Simulation summary

[DFT (r2SCAN)] tetragonal NiIrSn₄ (space group P4/mmm, no. 123): shear modulus = 43.3 GPa, Young's modulus = 115 GPa, Poisson ratio = 0.33, density = 9.69 g/cm³, hydrostatic bulk modulus = 111 GPa, universal anisotropy index = 0.04
[DFT (r2SCAN)] monoclinic RhPd₂Sb₄ (space group C2/m, no. 12): volume = 21.5 Å³ per atom
[r2SCAN+U] orthorhombic Np₂PuF₁₁ (space group Ibam, no. 72): formation energy = -3.99 eV per atom
[DFT (r2SCAN)] Mo2Fe5SiB2 (space group P4/mbm): states at the Fermi level = 0.60 per eV per atom
[r2SCAN+U] orthorhombic Ca₃Cu₂V₃O₁₂ (space group Fddd, no. 70): nearest neighbours (V–O) = 1.71 Å, nearest neighbours (Cu–O) = 2.04 Å, nearest neighbours (Ca–O) = 2.40 Å
[DFT (r2SCAN)] tetragonal HfZn₂In (space group P4/mmm, no. 123): plasma frequency = 5.17 eV, rms Fermi velocity = 7.73 ×10⁵ m/s, resistivity times mean free path = 15.5 ×10⁻¹⁶ Ω m², lowest plasma frequency = 5.01 eV, highest plasma frequency = 5.47 eV, resistivity times mean free path along best axis = 13.2 ×10⁻¹⁶ Ω m²
[DFT (r2SCAN)] Cu5AgZn2 (space group Amm2): field gradient Vzz (Ag) = -1.75 ×10²¹ V/m², field gradient's asymmetry (Ag) = 0.22
[DFT (r2SCAN)] RbSc(SeO4)2 (space group P-3): distance to the next valence band = 0.00 eV
[DFT (r2SCAN)] La5MgRe3O16 (space group P-1): bulk modulus = 149 GPa
[DFT (r2SCAN)] monoclinic Sc₃MgC (space group C2/m, no. 12): net magnetic moment = 0.25 μB per atom
[DFT (r2SCAN)] Ca9B2C4Cl8 (space group Cmcm): volume = 20.5 Å³ per atom [measured: volume 20.50 Å³/atom (diffraction)]
[r2SCAN+rVV10] trigonal BiSn₄Te₇ (space group P3̄m1, no. 164): states at Fermi level with spin-orbit coupling = 0.38 per eV per atom